First-principles data

- Ag8GeS6 (space group Pna2_1, no. 33): DFT-HSE06 volume per atom 21 Å^3/atom; vs lab value: volume = 19.99 Å³/atom (diffraction)
- Pt4Cu (space group I4/m, no. 87): DFT-r2SCAN shear elastic modulus 63 GPa, Young's modulus E 173 GPa